Simulation summary

PBE0 run on C14 HfMn2 [P63/mmc] (remark: in its own antiferromagnetic order) finished: magnetic moment = 0.00 Bohr magnetons per atom
BEEF-vdW run on Ni2Mo3O8 [P63mc] (remark: in its own antiferromagnetic order) finished: magnetic moment = 0.00 Bohr magnetons per atom
GGA-PBE run on Y5Pb3 [P63/mcm] finished: magnetic moment = 0.00 Bohr magnetons per atom
r²SCAN run on B2 HfCo [Pm-3m] finished: magnetic moment = 0.48 Bohr magnetons per atom
HSE run on gamma-Ni31Si12 finished: magnetic moment = 0.00 Bohr magnetons per atom
r²SCAN+rVV10 run on mullite-type BiMn2O5 (remark: in its own antiferromagnetic order) finished: magnetic moment = 0.00 Bohr magnetons per atom
HSEsol run on D03 Fe3Ga [Fm-3m] finished: magnetic moment = 2.19 Bohr magnetons per atom
r²SCAN+D4 run on Cs2AgF4 [Cmce] finished: magnetic moment = 0.14 Bohr magnetons per atom [experimental value: saturation moment per atom 0.1143 μB (K2NiF4-type layered perovskite, powder, 5 K, field-magnetization scan)]